Simulation summary

compound & symmetry & case & functional & result & experiment \\
\hline
tetragonal ZnGdBr$_{5}$ & #85 & - & r²SCAN & density 4.59 g/cc; signed distance to the hull of all other phases (positive above) 44 meV atom⁻¹; cohesive energy 3.35 eV atom⁻¹ & - \\
rhombohedral Al$_{2}$LiB$_{6}$ & #166 & - & GGA-PBE & density 2.77 g/cc; signed distance to the hull of all other phases (positive above) 21 meV atom⁻¹; cohesive energy 5.25 eV atom⁻¹; total DOS at the Fermi energy 0.17 per eV per atom & - \\
tetragonal Ni$_{2}$TlSe$_{2}$ & #139 & - & r²SCAN+rVV10 & atomic volume 19.7 Å3/atom & volume = 20.28 Å³/atom (diffraction) \\
bct5 elemental silicon & - & - & GGA-PBE & atomic volume 17.6 Å3/atom & Si (Fd-3m): volume = 20.02 Å³/atom (300 K, diffraction) \\
BaRhO3 & P63/mmc & - & GGA-PBE & atomic volume 14.7 Å3/atom & - \\
CsCdSb & Cmcm & - & HSEsol & atomic volume 37.3 Å3/atom & - \\
monoclinic PtCo$_{2}$O$_{5}$ & #15 & - & r²SCAN+U & magnetic moment per atom 0.00 μ_B/atom & - \\
rhombohedral FeTlF$_{6}$ & #148 & - & r²SCAN+U & largest local moment 4.09 Bohr magnetons; magnetisation μ$_{0M}$ 0.00 T; magnetic energy difference ΔE = E$_{other}$ − E$_{FM}$ (lowest-energy other order) -8 meV per magnetic atom & - \\
M'-yttrium orthotantalate & - & nonmagnetic calculation & r²SCAN & atomic volume 12.3 Å3/atom & YTaO4 (P2/c): volume = 12.22 Å³/atom (diffraction) \\
triclinic KCs$_{5}$O$_{2}$F$_{2}$ & #1 & - & r²SCAN & density 4.27 g/cc; signed distance to the hull of all other phases (positive above) 42 meV atom⁻¹; cohesive energy 2.95 eV atom⁻¹ & - \\
U2CN & I41/amd & - & r²SCAN+rVV10 & magnetic moment per atom 0.70 μ_B/atom & - \\
GdAgTl6 & Fm-3m & - & r²SCAN & atomic volume 26.8 Å3/atom & - \\
rhombohedral Sn$_{3}$NaSbTe$_{5}$ & #160 & - & r²SCAN+rVV10 & magnetic moment per atom 0.00 μ_B/atom & - \\
Mg2TeO5 & C2/c & - & r²SCAN & magnetic moment per atom 0.00 μ_B/atom & - \\
trigonal TaHfCrO$_{6}$ & #149 & - & GGA-PBE & magnetic moment per atom 0.00 μ_B/atom & - \\
monoclinic AuAg$_{2}$TlS$_{2}$ & #12 & - & r²SCAN+rVV10 & formation enthalpy -0.18 eV atom⁻¹ & - \\
hexagonal MnHfSi & #189 & - & GGA-PBE & formation enthalpy -0.66 eV atom⁻¹ & - \\
eriochalcite (CuCl$_{2}$·2H$_{2}$O) & - & - & r²SCAN+rVV10 & density 2.65 g/cc; signed distance to the hull of all other phases (positive above) -2 meV atom⁻¹; cohesive energy 3.40 eV atom⁻¹ & density = 2.47 g/cm³ (eriochalcite, synthetic) \\
hexagonal Ru$_{6}$ZrP$_{4}$ & #187 & - & r²SCAN & atomic volume 13.7 Å3/atom & - \\
monoclinic Al$_{2}$TlCsO$_{4}$ & #5 & - & GGA-PBEsol & calculated bandgap 2.36 eV & - \\
monoclinic CrMn$_{2}$Cl$_{6}$ & #12 & - & r²SCAN+U & formation enthalpy -1.53 eV atom⁻¹ & - \\
tetragonal Rh$_{2}$LaP$_{2}$ & #129 & - & r²SCAN & B$_{0}$ 161 GPa & - \\
LiCa2Si3 & Fmmm & - & GGA-PBE & magnetic moment per atom 0.00 μ_B/atom & - \\
cubic zinc telluride (ZnTe) & #205 & - & GGA-PBE & density 5.89 g/cc; signed distance to the hull of all other phases (positive above) 115 meV atom⁻¹; cohesive energy 2.12 eV atom⁻¹ & ZnTe (F-43m): density = 5.51 g/cm³ (300 K), cohesive energy = 107 kcal/mol \\